C6H3O3NI2 (P-1): theory against experiment

### Volume
| source | value | notes |
|---|---|---|
| r2SCAN+D3(BJ) | 14.4 Å³/atom | calculated |
| HSE06+D3 | 15.13 Å³/atom | calculated |
| rVV10 | 14.14 Å³/atom | calculated |
| r2SCAN+rVV10 | 14.05 Å³/atom | calculated |
| measured | 14.42 Å³/atom | 120 K, diffraction |